DFT results

According to PET-MAD-S 1.6 (machine-learned potential), InGa2P3 (I-4m2) (at 8 GPa) (remark: without LO-TO splitting) has a highest Γ-point phonon frequency of 403 cm^-1.

At the HSE06 hybrid DFT level, Ta2Al (P-62m) (remark: without LO-TO splitting) shows a highest Γ-point phonon frequency of 334 cm^-1.

Experiment gives NbS2 (3-layer polytype, R3m) a highest zone-centre phonon of 450 cm⁻¹ (Raman spectroscopy). According to rVV10, NbS2 (R-3m) (remark: without LO-TO splitting) has a highest Γ-point phonon frequency of 376 cm^-1.

According to DFT (PBEsol), Ba2Sr2InGa3Al4 (I4mm) ([110], [001] shear strain component = +1.5%) (remark: without LO-TO splitting) has a highest Γ-point phonon frequency of 262 cm^-1.

According to PET-MAD-S 1.6 (machine-learned potential), TaNb2Au6 (R-3m) (at 6 GPa) (remark: without LO-TO splitting) has a highest Γ-point phonon frequency of 206 cm^-1.

At the DFT (PBEsol) level, BaRhAl4Si2 (P4/mmm) (remark: without LO-TO splitting) shows a highest Γ-point phonon frequency of 405 cm^-1.

At the r2SCAN meta-GGA level, PtAs2 (C2/c) (remark: without LO-TO splitting) shows a highest Γ-point phonon frequency of 291 cm^-1.

According to r2SCAN meta-GGA, Ru2Pt3Ag (P4/mmm) (remark: without LO-TO splitting) has a highest Γ-point phonon frequency of 212 cm^-1.